Calculated properties

BiSbS3 [#8] was studied in DFT (LDA), where its theoretical smallest direct gap equals 0.526 eV.
Within DFT-PBE, Mg3Zn5O8 [P3m1] (P3m1 order with 38% unlike pairs) is found to have a theoretical smallest direct gap of 1.333 eV.
Cs3RbClI3 [R-3m] was studied in HSE06@PBE, where its theoretical smallest direct gap equals 4.712 eV.
InGa3AlAs5 [#44] was studied in DFT-PBEsol (remark: doubtful: the gap is so narrow that the bands may be crossed or inverted), where its theoretical smallest direct gap equals 0.132 eV.
Within HSE06@PBE, BAl7N8 [#6] is found to have a theoretical smallest direct gap of 5.656 eV.
MgZn2O3 [#8] (Cm configuration, 39% heteroatomic pairs) was studied in HSE06@PBE, where its theoretical smallest direct gap equals 3.416 eV. As measured, MgZn2O3 (alloy, P63mc) has a band gap of 3.99 eV (film, optical transmission).
Within DFT (LDA), zinc-blende MgSe [F-43m] is found to have a theoretical smallest direct gap of 2.406 eV. Measurements on it find a band gap of 4.0 eV (zincblende).
A 2D sheet of WMoSe4 was studied in PBE0@PBE, where its theoretical smallest direct gap equals 2.771 eV.